GeSnSi4N8 [#1] by GGA-PBEsol -> volume 10.7 Å³/atom
Ni3Cu3Sn2 [#38] by optB88-vdW (remark: doubtful: it includes the strain energy of another functional's geometry) -> energy of formation 0.02 eV/atom
TiSnS4 [#7] by SevenNet-l3i5 (machine-learned potential) -> volume 19.8 Å³/atom
LaIr2Si2 [#129], -1% uniaxial deformation along [001] by GGA-PBEsol -> lattice constant a 4.188 Å, lattice constant c 9.820 Å, density 11.17 g/cm³, mean distance to the nearest neighbour 2.576 Å, shortest distance from La to its first shell of neighbours 3.180 Å, longest distance from La to its first shell of neighbours 3.271 Å; vs observed: unstrained LaIr2Si2 (P4/nmm): a = 4.187, c = 9.938 Å (powder XRD)
K3BiNb2O9 [P4mm] by GGA-PBE -> volume 13.8 Å³/atom
Y2SiO5 [Cmcm] by MACE-MPA-0 (machine-learned potential) -> energy of formation -3.21 eV/atom; vs observed: Y2SiO5 (C2/c): formation enthalpy = -2868 kJ/mol (high-temperature drop solution calorimetry)
Ta2RuCo [#123] by GGA-PBEsol (remark: not the ground state) -> volume 14.7 Å³/atom
Si3C2Sn [#156] by rev-vdW-DF2 -> volume 15.0 Å³/atom